Simulation summary

Task: estimate the DFT-PBEsol result for Ba2LaIrO6 [C2/m, No. 12] (+1% equibiaxial strain in (001)).
Answer: V/N 15.6 Å3/atom

Q: What does r2SCAN+D3(BJ)-ATM give for C10H6Cl2N2S2 [P-1, No. 2] (pressurized to 1 GPa)?
A: The V/N is 11.7 Å3/atom.
When C10H6Cl2N2S2 (P-1) at ambient pressure is measured, the volume is 12.72 Å³/atom (153 K, diffraction).

Task: estimate the DFT (r2SCAN) result for BaCaAu2As2 [P-3m1].
Answer: V/N 24.8 Å3/atom

Q: What does PET-MAD-S 1.6+D3(BJ) (machine-learned potential) give for C14H10N4O4 [P-1]?
A: The V/N is 10.3 Å3/atom.
Experiment gives C14H10N4O4 (P-1) a volume of 10.53 Å³/atom (298 K, diffraction).

Task: estimate the rVV10 result for TiZrVTe6 [Cm, No. 8].
Answer: V/N 28.8 Å3/atom

Task: estimate the PET-MAD-S 1.6 (machine-learned potential) result for MoRu4Al3 [Cmmm, No. 65] (Cmmm-ordered, unlike-pair fraction 42%).
Answer: V/N 13.7 Å3/atom

Q: What does DFT (r2SCAN) give for CaSbAsO6 [P-31m]?
A: The V/N is 12.5 Å3/atom.

Q: What does SevenNet-0 (machine-learned potential) give for HfFe2Al [Fm-3m, No. 225] (uniaxially strained by -2% along [110])?
A: The V/N is 13.5 Å3/atom.

Task: estimate the HISS result for Au8Zn2Mg [C2/m, No. 12].
Answer: V/N 16.9 Å3/atom

Task: estimate the MACE-MPA-0 (machine-learned potential) result for Nb3Mo13 [Amm2, No. 38].
Answer: V/N 16.1 Å3/atom

Task: estimate the DFT (r2SCAN) result for Ba2MnB2O6 [C2/m, No. 12] (AFM, alternating (001) planes).
Answer: V/N 12.9 Å3/atom

Q: What does r2SCAN+rVV10 give for B2PAs [I-42d, No. 122] (uniaxially strained by -0.8% along [001])?
A: The V/N is 12.5 Å3/atom.

Q: What does vdW-DF3-opt2 give for Ta5Mo2 [C2/m]?
A: The V/N is 17.1 Å3/atom.

Task: estimate the PET-MAD-S 1.6 (machine-learned potential) result for Au3AgBi2In2 [Pmmm, No. 47] (remark: doubtful: it relaxed to a cell whose proportions differ from the given one's by over 8%).
Answer: V/N 22.6 Å3/atom

Q: What does DFT-PBEsol give for HfNiGa [P-62m, No. 189] (-3% equibiaxial strain in (0001))?
A: The V/N is 14.9 Å3/atom.

Task: estimate the DFT (r2SCAN) result for Au3Cu [Pmmn, No. 59] (+0.8% equibiaxial strain in (001)).
Answer: V/N 16.3 Å3/atom
Measurements on unstrained Au3Cu (Pm-3m) find a volume of 15.76 Å³/atom (diffraction).